Simulation summary

| compound | space group | system | method | remark | result | experiment |
|---|---|---|---|---|---|---|
| GeSi (11-20) | P-3m1 | 4.0 Å layer with hydrogen surface passivation | PBE | - | CBM depth below vacuum 2.85 eV | - |
| tetragonal Fe2As | P4/nmm | - | r²SCAN | - | net spin moment 1.74 μB/atom | - |
| Sn | I4/mmm | - | r²SCAN | - | volume 37.5 Å3/atom | Sn (I41/amd): volume 27.05 Å³/atom (diffraction) |
| Si4TaTi | Amm2 | - | PBEsol | - | volume 14.2 Å3/atom | - |
| S2Sn | - | point defect Br_S in a sheet, 1 in every 24 substituted | r²SCAN | doubtful: the cell isn't fully relaxed | computed max. energy gap near E_F 1.902 eV; computed ε(lowest unoccupied) − ε(highest occupied) 0.000 eV | - |
| CdS | - | thin film exposing the (11-20) face, roughly 8 Å in thickness, outermost S sites occupied by Te | LDA | - | CBM depth below vacuum 4.23 eV | - |
| CCr2O | P-6m2 | - | PBE | doubtful | Debye temperature Θ_D from the average sound velocity 779.3 K | - |
| AlInN2 | Pmc2_1 | - | HSE06 | - | computed bandgap 2.53 eV | Al0.5In0.5N (alloy, wurtzite, P63mc): optical gap 2.56 eV (film, sputtered on sapphire, degenerate n-type 10^20-10^21 cm-3, Burstein-Moss shifted) |
| AlIn2N6Sc3 | P31m | neutral point defect N_i, relative to the pure elements, supercell of 36 atoms | r²SCAN | - | E_f 3.36 eV | - |
| B2 NiAl | Pm-3m | (110) surface, 14.2 Å film | PBEsol | - | electronic density of states near the Fermi level (within about 0.2 eV) 0.482 states/eV per atom | - |
| CdCl2 | - | point defect In_Cd in a sheet, 14.3% In substitution | HSE06@PBE | - | E_vac − E_VBM 5.75 eV | - |
| HfSe6TiZr | R3 | atomically thin sheet, 1L | RPBE | - | E_vac − E_VBM 5.20 eV | - |
| Mg2SSe (11-20) | R3m | slab thickness = 10.3 Å | r²SCAN | - | computed bandgap 3.39 eV | - |
| HfTi3N2 | Amm2 | (010) surface, 3.5 Å film | PBEsol | - | electronic density of states near the Fermi level (within about 0.2 eV) 0.824 states/eV per atom | - |
| MgO3Sn2 (010) | P2_1/m | slab thickness = 8.0 Å | LDA | - | E_vac − E_VBM 4.94 eV | - |
| K3P (10-11) | P6_3/mmc | slab thickness = 8.9 Å | PBEsol | - | E_vac − E_VBM 2.14 eV | - |